formula  symmetry  experimental value  method  result
MgN8Si4Zn3  #166  -  PBE  density 5.277 g/cm^3; avg. NN distance rNN 1.995 Å; a-axis lattice constant 5.687 Å; cell parameter along the c axis 14.99 Å; mean Zn–neighbor distance (6 nearest neighbors) 2.213 Å; mean Mg–neighbor distance (6 nearest neighbors) 2.209 Å
BST 50/50  #44  -  PBE  density 5.351 g/cm^3; avg. NN distance rNN 2.061 Å; a-axis lattice constant 5.694 Å; b 7.924 Å; cell parameter along the c axis 5.732 Å; mean Ba–neighbor distance (12 nearest neighbors) 2.840 Å
ZnCdAl4O8  F-43m  -  PBE  density 4.742 g/cm^3; avg. NN distance rNN 1.958 Å; a-axis lattice constant 8.337 Å; mean Cd–neighbor distance (4 nearest neighbors) 2.097 Å; mean Zn–neighbor distance (4 nearest neighbors) 2.021 Å
Ag2Cu3Al5  C2/m  -  PBE  density 5.780 g/cm^3; avg. NN distance rNN 2.519 Å; a-axis lattice constant 12.24 Å; b 4.165 Å; cell parameter along the c axis 7.364 Å; cell angle beta (conventional cell) 124.1 °
Ag3Cu2Mg3  #21  -  PBEsol  density 6.838 g/cm^3; avg. NN distance rNN 2.727 Å; a-axis lattice constant 5.433 Å; b 8.490 Å; cell parameter along the c axis 5.514 Å; mean Cu–neighbor distance (12 nearest neighbors) 2.832 Å
Co7Rh3Ru2  #150  -  PBEsol  density 10.95 g/cm^3; avg. NN distance rNN 2.470 Å; a-axis lattice constant 4.455 Å; cell parameter along the c axis 8.144 Å; mean Co–neighbor distance (12 nearest neighbors) 2.530 Å; mean Ru–neighbor distance (12 nearest neighbors) 2.549 Å
Ga2STe3Tl2  #63  -  PBE  density 6.490 g/cm^3; avg. NN distance rNN 2.728 Å; a-axis lattice constant 11.90 Å; b 12.23 Å; cell parameter along the c axis 6.776 Å; mean S–neighbor distance (2 nearest neighbors) 2.329 Å
Al2AsP  #115  -  PBE  density 2.996 g/cm^3; avg. NN distance rNN 2.418 Å; mean P–neighbor distance (4 nearest neighbors) 2.403 Å; mean As–neighbor distance (4 nearest neighbors) 2.462 Å
Mo3ReS4Sb2  #6  -  PBE  density 7.286 g/cm^3; avg. NN distance rNN 2.452 Å; a-axis lattice constant 6.597 Å; b 3.162 Å; cell parameter along the c axis 9.628 Å; cell angle beta (conventional cell) 106.3 °
AsBiI2S2  #26  -  PBE+D3(BJ)  density 5.875 g/cm^3; avg. NN distance rNN 2.657 Å; a-axis lattice constant 3.988 Å; b 10.09 Å; cell parameter along the c axis 8.453 Å; mean As–neighbor distance (3 nearest neighbors) 2.478 Å
In3Sn  #225  -  r2SCAN  density 7.138 g/cm^3; avg. NN distance rNN 3.271 Å; a-axis lattice constant 7.553 Å; mean In–neighbor distance (8 nearest neighbors) 3.271 Å; mean Sn–neighbor distance (8 nearest neighbors) 3.271 Å
elemental potassium  #225  K (cubic, Im-3m): density 862 kg/m³ (298 K)  PBEsol  density 0.915 g/cm^3
GeO4Si  #141  -  PBE  density 4.778 g/cm^3; avg. NN distance rNN 1.683 Å; a-axis lattice constant 6.046 Å; cell parameter along the c axis 6.263 Å; mean Ge–neighbor distance (8 nearest neighbors) 2.110 Å
CaSnTe2  #123  -  PBEsol  density 5.465 g/cm^3; avg. NN distance rNN 3.150 Å; mean Sn–neighbor distance (6 nearest neighbors) 3.157 Å; mean Ca–neighbor distance (6 nearest neighbors) 3.157 Å
HfI4P4Zr3  #156  -  PBE+D3(BJ)  density 5.706 g/cm^3; avg. NN distance rNN 2.683 Å; a-axis lattice constant 7.641 Å; cell parameter along the c axis 6.237 Å; mean Zr–neighbor distance (3 nearest neighbors) 2.530 Å; mean Hf–neighbor distance (3 nearest neighbors) 2.517 Å
GeHfO8SiZr  #82  -  PBE  density 6.648 g/cm^3; avg. NN distance rNN 1.808 Å; a-axis lattice constant 4.845 Å; cell parameter along the c axis 10.61 Å; mean Zr–neighbor distance (8 nearest neighbors) 2.213 Å; mean Hf–neighbor distance (8 nearest neighbors) 2.219 Å
Cu4NaOS3  #156  -  PBE  density 4.449 g/cm^3; avg. NN distance rNN 2.187 Å; a-axis lattice constant 3.782 Å; cell parameter along the c axis 11.73 Å; mean S–neighbor distance (4 nearest neighbors) 2.211 Å; mean O–neighbor distance (4 nearest neighbors) 2.161 Å
CGeSi10  #8  -  LDA  density 2.807 g/cm^3; avg. NN distance rNN 2.190 Å; a-axis lattice constant 13.79 Å; b 3.687 Å; cell parameter along the c axis 8.865 Å; cell angle beta (conventional cell) 106.3 °
CdHgSTe  #8  -  PBEsol  density 6.642 g/cm^3; avg. NN distance rNN 2.598 Å; mean S–neighbor distance (4 nearest neighbors) 2.594 Å
MoO12TeW2  #1  -  PBEsol  density 6.111 g/cm^3; avg. NN distance rNN 1.827 Å; a-axis lattice constant 3.875 Å; b 7.374 Å; mean Mo–neighbor distance (6 nearest neighbors) 1.914 Å; mean Te–neighbor distance (6 nearest neighbors) 1.928 Å
Ga2LiNaTe4  #82  -  PBEsol  density 4.454 g/cm^3; avg. NN distance rNN 2.692 Å; a-axis lattice constant 6.755 Å; cell parameter along the c axis 11.11 Å; mean Li–neighbor distance (4 nearest neighbors) 2.836 Å; mean Na–neighbor distance (4 nearest neighbors) 3.009 Å
F8Mg3Zn  #71  -  PBEsol  density 3.622 g/cm^3; avg. NN distance rNN 1.992 Å; a-axis lattice constant 6.153 Å; b 6.568 Å; cell parameter along the c axis 6.586 Å; mean Mg–neighbor distance (6 nearest neighbors) 1.995 Å
CaSiO3  R-3c  CaSiO3 (wollastonite, P-1): density 2.9 g/cm³ (specific gravity)  PBE  density 2.705 g/cm^3; avg. NN distance rNN 1.749 Å; a-axis lattice constant 5.452 Å; cell parameter along the c axis 16.62 Å; mean Si–neighbor distance (3 nearest neighbors) 1.590 Å
BaReH9  P63/mmc  density 4.86 g/cm³, a = 5.287, c = 9.323 Å (powder, X-ray diffraction)  PBE  density 4.768 g/cm^3; avg. NN distance rNN 1.797 Å; a-axis lattice constant 5.255 Å; cell parameter along the c axis 9.688 Å; mean Ba–neighbor distance (18 nearest neighbors) 2.865 Å
N2WZr  #174  -  PBEsol  density 10.79 g/cm^3; avg. NN distance rNN 2.059 Å; a-axis lattice constant 5.250 Å; cell parameter along the c axis 5.859 Å; mean Zr–neighbor distance (6 nearest neighbors) 2.222 Å
Al4BInN6  #8  -  PBEsol  density 4.223 g/cm^3; avg. NN distance rNN 1.805 Å; a-axis lattice constant 11.46 Å; b 3.091 Å; cell parameter along the c axis 7.297 Å; cell angle beta (conventional cell) 104.9 °
Mg4Ge2SnSiN8  P1  -  PBEsol  density 4.342 g/cm^3; avg. NN distance rNN 1.891 Å; a-axis lattice constant 5.188 Å; b 5.556 Å; cell parameter along the c axis 6.651 Å; mean Si–neighbor distance (4 nearest neighbors) 1.762 Å
ruthenium diselenide  #205  density 8.25 g/cm³ (pyrite), a = 5.92 Å (C2 (pyrite type))  PBEsol  density 8.303 g/cm^3; avg. NN distance rNN 2.460 Å; a-axis lattice constant 5.917 Å; mean Se–neighbor distance (4 nearest neighbors) 2.466 Å
Hf2O8TiV  #8  -  r2SCAN  density 6.173 g/cm^3; avg. NN distance rNN 1.889 Å; a-axis lattice constant 12.63 Å; b 3.857 Å; cell parameter along the c axis 6.736 Å; cell angle beta (conventional cell) 106.8 °
Ag2Cl4LiNa  #25  -  PBEsol  density 4.049 g/cm^3; avg. NN distance rNN 2.670 Å; a-axis lattice constant 3.856 Å; b 5.394 Å; cell parameter along the c axis 7.639 Å; mean Na–neighbor distance (6 nearest neighbors) 2.724 Å
Mo3S8W  #6  -  PBE+D3(BJ)  density 5.741 g/cm^3; avg. NN distance rNN 2.406 Å; a-axis lattice constant 5.685 Å; b 3.176 Å; cell parameter along the c axis 11.73 Å; cell angle beta (conventional cell) 95.99 °
C5Si6Sn  #157  -  r2SCAN  density 3.793 g/cm^3; avg. NN distance rNN 1.845 Å; a-axis lattice constant 5.638 Å; cell parameter along the c axis 5.522 Å; mean Sn–neighbor distance (4 nearest neighbors) 2.394 Å; mean C–neighbor distance (4 nearest neighbors) 1.889 Å